DFT results

LiPd2Sn in Fm-3m, (110) surface, 4.5 Å film
functional: RPBE
workfunction: 3.9 eV

δ-GaSe, two-dimensional (2D) nanosheet, 1 layer
functional: HSE06@PBE
computed bandgap: 2.8 eV
experiment: GaSe (P63mc): band gap = 2.3 eV (film, 3 layers, 77 K, scanning tunnelling spectroscopy)